Ca2Pd2Cu (space group Immm) by GGA-PBEsol -> formation energy -0.54 eV per atom
Ta3N5 (space group Cmcm), Zr substituting for Ta (site 2 of 2), 1 in 18 by HSE -> calculated gap between filled and empty levels 0.000 eV
NaP (space group P212121), (001) surface, 15.1 Å film by r²SCAN -> calculated band gap 1.39 eV
ordered Cd0.75Zn0.25S0.75Te0.25 (space group R3m) by GGA-PBEsol -> hole mass (harmonic mean over directions) 0.240 m_e, shear modulus (Hill average) 18.25 GPa, Young's modulus (Hill average) 49.58 GPa, elastic constant C11 85.63 GPa, elastic constant C12 44.18 GPa
ordered Ta0.5Nb0.5Ru2Co (space group P4/mmm), neutral Ru monovacancy, calculated in a cell of 32 atoms by r²SCAN -> density of states within about 0.4 eV of the Fermi level 1.070 states/eV per atom
DyIr2Si2 (space group I4/mmm) by HSE -> density of states within about 0.4 eV of the Fermi level 0.238 states/eV per atom, spin polarisation near the Fermi level 0.63 %, largest spin moment on one atom 5.051 μB [lab value: ordered moment = 10 μB (for Dy, neutron diffraction and Mössbauer study)]
C14 TiCr2 (space group P6_3/mmc) by r2SCAN+rVV10 -> calculated band gap 0.00 eV
Au3Cu (space group R-3m), (11-20) surface, 4.3 Å film by LDA (remark: doubtful: it includes the strain energy of another functional's geometry) -> surface energy 1.91 J/m²
Au2InSn3 (space group P-6m2) by HSE -> density of states within about 0.4 eV of the Fermi level 0.407 states/eV per atom
Cs2AuH5 (space group I4mm) by SevenNet-l3i5 (machine-learned potential) -> shear modulus (Hill average) 5.40 GPa, Young's modulus (Hill average) 13.80 GPa, elastic constant C11 17.25 GPa, elastic constant C12 6.83 GPa, elastic constant C13 7.15 GPa, elastic constant C33 16.82 GPa
Ti3Nb3Co7 (space group R3m), neutral Co monovacancy (site 3 of 3), calculated in a cell of 52 atoms by r²SCAN (remark: doubtful) -> mean outward shift of the defect site's first shell of neighbours -0.024 Å, largest shift of a host atom 0.100 Å
TaPtCu4 (space group F-43m), Ni substituting for Cu, 25% Ni by HISS (remark: doubtful: the average over energy may be far from the value at the Fermi level itself, and can even change the other way) -> density of states within about 0.4 eV of the Fermi level 0.234 states/eV per atom
Au3Cu4InSn8 (space group P3m1), neutral Cu vacancy (site 2 of 4), 48-atom cell by HSE -> density of states within about 0.4 eV of the Fermi level 0.362 states/eV per atom
MgGa (space group Cmcm) by GGA-PBEsol -> density of states within about 0.4 eV of the Fermi level 0.300 states/eV per atom
ordered Cd0.5Mg0.5S0.25Te0.75 (space group Cm) by r²SCAN -> volume 31.6 Å³ per atom
TiRuRhAl (space group F-43m) by vdW-DF-cx -> density of states within about 0.4 eV of the Fermi level 0.154 states/eV per atom
SrMg2Au4Al (space group R-3m) by GGA-PBEsol (remark: without LO-TO splitting) -> highest zone-center phonon frequency 265 cm⁻¹
AgCu3Au4Sn4(010) surface (space group C2/m), film thickness 19.6 Å by HSE -> calculated band gap 0.00 eV
ordered Hf0.75Zr0.25Fe (space group P4/mmm) by GGA-PBEsol (remark: without LO-TO splitting) -> highest zone-center phonon frequency 254 cm⁻¹
La3Bi2Te (space group Immm) by GGA-PBEsol -> density of states within about 0.4 eV of the Fermi level 0.416 states/eV per atom
W3GeSi5, thin film exposing the (110) face, thickness ≈ 9 Å, Pt substituted for the outermost Ge by GGA-PBEsol -> density of states within about 0.2 eV of the Fermi level 0.482 states/eV per atom
ZnSbI (space group Cmcm), neutral I antisite on the Zn site, calculated in a cell of 30 atoms by DD-RSH-CAM (remark: doubtful: the k-mesh, or the interpolation on it, may be too coarse) -> net spin moment of the cell 1 μB, largest spin moment on one atom 0.072 μB
Zr8NO2(10-10) surface (space group P-3m1), film thickness 5.8 Å by r²SCAN -> density of states within about 0.2 eV of the Fermi level 1.010 states/eV per atom
CaZrTeO6 (space group P312), N substituting for O, 1 in 18 by HSE -> lattice constant a 5.382 Å, lattice constant c 4.985 Å, mean distance from the doped site to its 2 nearest neighbours 2.117 Å, change in volume per atom 0.777 %